Q: What does r2SCAN+D3(BJ) give for InGaSe₂Te [Cm] ((001) in-plane biaxial strain of -2.25%)?
A: The min. optical phonon freq. at Γ (imag. as negative) is 14.23 cm⁻¹.

Task: estimate the SCAN result for VW [Fd-3m].
Answer: volume 14.4 Å³/atom

Q: What does DFT (PBEsol) give for Ga3AsSb2 [Cmc21] (remark: without LO-TO splitting)?
A: The highest phonon wavenumber at q = 0 (without LO–TO splitting) is 250 cm⁻¹.

Task: estimate the PET-MAD-S 1.6 (machine-learned potential) result for Ru₃ZnSi₂ [P4/mmm].
Answer: formation energy -0.52 eV atom⁻¹

Task: estimate the Hartree-Fock result for LiO (lithium peroxide) [P6̄m2] (pressurized to 4 GPa).
Answer: calculated smallest valence-to-conduction band gap at the same k-point 14.65 eV
When LiO (P63/mmc) at ambient pressure is measured, the optical gap is 3.0 eV (powder, 295 K, UV/Vis diffuse reflectance).

Task: estimate the HSE06 hybrid DFT result for LiRhF₄ [Cmmm] (remark: without LO-TO splitting).
Answer: highest phonon wavenumber at q = 0 (without LO–TO splitting) 580 cm⁻¹

Task: estimate the r2SCAN meta-GGA result for ZrS (zirconium monosulfide) [I4₁md] (remark: without LO-TO splitting).
Answer: highest phonon wavenumber at q = 0 (without LO–TO splitting) 340 cm⁻¹

Task: estimate the DFT (PBEsol) result for ordered PbSe₀.₆Te₀.₄ [Immm] (pressurized to 2 GPa).
Answer: volume 29.3 Å³/atom